Computed values

monoclinic copper titanium niobium oxide (Cu$_2$Ti$_5$Nb$_4$O$_{21}$) [C2, monoclinic]
functional: HSE06
computed least direct gap: 2.33 eV
computed band gap with spin-orbit coupling: 2.18 eV
density: 4.42 g/cm³
energy above competing phases: 81 meV/atom

rhombohedral BaCeO3 [R-3c]
functional: r2SCANh
computed least direct gap: 3.63 eV
computed band gap with spin-orbit coupling: 3.35 eV
density: 6.34 g/cm³
energy above competing phases: -38 meV/atom
observed: BaCeO3 (Pnma): optical gap 3.1 eV (powder, onset of absorption edge, air-annealed, optical transmission), band gap 4.1 eV (optical absorption); BaCeO3 (tetragonal): density 6.363 g/cm³

tetragonal barium neodymium manganese oxide (BaNd$_2$MnO$_5$) [I4/mcm, tetragonal]
functional: r2SCAN+U
shear modulus: 59 GPa
Young's modulus: 152 GPa

Sr2InSbO6 [P21/c], (10-1) surface
functional: r2SCAN
surface energy: 1.39 J/m2

rhombohedral cobalt beryllium boride (CoBe$_4$B) [R3m, rhombohedral]
functional: r2SCAN
volume: 7.3 Å³/atom

tetragonal calcium zinc vanadium oxide (Ca$_3$Zn$_2$V$_3$O$_{12}$) [I4$_1$/acd, tetragonal]
functional: r2SCAN+U
density: 4.11 g/cm³
energy above competing phases: -1 meV/atom

Be2NiO3 [P42/mmc], temperature: 300
functional: HSE06
lattice thermal conductivity along c at 300 K by the Boltzmann equation in HSE06: 52.08 W/(m K)

cubic cadmium hafnium fluoride (CdHfF$_6$) [Fm$\bar{3}$m, cubic]
functional: r2SCAN
density: 4.48 g/cm³
energy above competing phases: 26 meV/atom
cohesive energy: 5.05 eV/atom